DFT results

r²SCANh, of the electrons alone, at long wavelengths predicts that Ca₇(CN₂)₃F₈ (space group #12) has a birefringence of 0.234 and a refractive index of 1.616.
HSE06 with independent particles, at long wavelengths predicts that Bi2FeCrO6 (space group R3) (wavelength: 193) has a long-wave refractive index by independent particles on HSE06's bands of 2.39 and a long-wave birefringence by independent particles on HSE06's bands of 0.066.
r2SCAN predicts that ScPSe4 (space group C2/m) has a calculated Kane energy of the transition across the least direct gap of 0.00 eV.
HSE06 gives Sn₂GeI₆ (space group #148) (carriers: holes) a hole mass in HSE06, in the lightest direction of 0.95 mₑ, a hole mass in HSE06, in the heaviest direction of 1.19 mₑ, a density-of-states mass of the holes in HSE06 of 1.73 mₑ, an assured density-of-states mass of the holes in HSE06 of 1.73 mₑ, a complexity factor of the holes in HSE06 of 2.0 and an assured complexity factor of the holes in HSE06 of 2.0.
r²SCANh gives Bi₂Ti₃O₉ (space group #9) a calculated least direct gap of 3.50 eV, a calculated band gap with spin-orbit coupling of 3.36 eV, a density of 6.66 g/cm³ and an energy above competing phases of 40 meV/atom.
r²SCAN+rVV10 gives GaAlSb₂ (space group #160) an energy of formation of -0.22 eV/atom.
r2SCAN predicts that Ca₂GaAlO₅ (space group #46) has an electronic permittivity of 3.40, a lowest optical vibration at Γ of 103 cm⁻¹ and a highest vibration at Γ, with the longitudinal shift of 893 cm⁻¹.
r²SCAN+rVV10 gives KZnP (space group #194) an energy of formation of -0.58 eV/atom.
r2SCAN predicts that Sr₂AgInAs₂H₂ (space group #115) has a shear modulus of 26 GPa and a Young's modulus of 65 GPa.
r2SCAN gives K₂Ba₅Sb₃As (space group #63) a net moment of 0.00 μB/atom.
r²SCAN+U predicts that CuMnCrO₄ (space group #91) has a density of 5.41 g/cm³ and an energy above competing phases of 14 meV/atom.
HSEsol predicts that HgS (space group Pa-3) has a volume of 22.4 Å³/atom. Experiment gives HgS (F-43m) a volume of 25.05 Å³/atom (diffraction).
HSE06 predicts that Tl3AsO4 (space group P63) has a calculated band gap of 3.38 eV.
MPB, on r²SCAN+rVV10 with the gap of HSE06 gives CuAlGeSiN₄ (space group #7) a shortest wavelength at which a waveguide's dispersion is anomalous of 584 nm.
r²SCAN+DMFT at 600 K with no U on the anions gives columbite-type NiV2O6 (space group Pbcn) a photon energy at which an insulator's absorption reaches 5 per μm by DMFT of 2.3 eV, a solar absorptance of a 200 nm film by DMFT of 24 %, an absorption coefficient at 633 nm by DMFT of 0.0 per μm, a reflectance at 633 nm by DMFT of 25 % and a gap of the paramagnet in DMFT's optics of 2.2 eV.
r²SCANh predicts that CsZr₂Ti₃NbO₁₃ (space group #2) has a static permittivity of 14.1.
r2SCAN gives RhAl₃ (space group #194) a density of 5.03 g/cm³, an energy above competing phases of 5 meV/atom, a cohesive energy of 4.75 eV/atom and a states at Fermi level of 0.17 per eV per atom.
HSEsol predicts that BeAl₃As₃Te (space group #31) (remark: without LO-TO splitting) has a top optical phonon of 523 cm-1.
r2SCAN predicts that SrCa₂ (space group #227) has a volume of 49.5 Å³/atom.
r²SCAN0 gives La2Si3O9 (space group P63/m) a calculated least direct gap of 7.42 eV, a density of 4.18 g/cm³ and an energy above competing phases of 44 meV/atom.
r2SCAN gives Pt2BiS (space group P4/nmm) a density of 13.18 g/cm³, an energy above competing phases of 312 meV/atom, a cohesive energy of 4.25 eV/atom and a states at Fermi level of 0.46 per eV per atom.
r2SCAN predicts that a (110) slab of Bi₃Ti₃O₁₁ (space group #201) has a surface energy of 0.85 J/m2.
r²SCAN+U predicts that CuBe₄O₅ (space group #115) has a largest atomic moment of 0.64 μB, a magnetisation of 0.00 T and a lead of parallel spins over the best other order of -23 meV per magnetic atom.
Boltzmann equation in r²SCAN+rVV10 gives NaAgIn₂Se₄ (space group #166) (temperature: 300) a mean lattice thermal conductivity at 300 K by the Boltzmann equation in r2SCAN of 1.09 W/(m K), a lattice thermal conductivity in its worst direction at 300 K by the Boltzmann equation in r2SCAN of 0.64 W/(m K), a ratio of the best direction's lattice thermal conductivity to the worst's at 300 K by the Boltzmann equation in r2SCAN of 2.06, a mean width of the phonons, as a share of their frequency, at 300 K by the Boltzmann equation in r2SCAN of 6.03 % and a share of the lattice thermal conductivity that is tunnelling between modes at 300 K by the Boltzmann equation in r2SCAN of 28.98 %.